First-principles data

[vdW-DF3-opt2] cubic Cs2SnI6 (Fm-3m): unit-cell parameter a = 11.555 Å [expt.: a = 11.628 Å (293 K, diffraction)]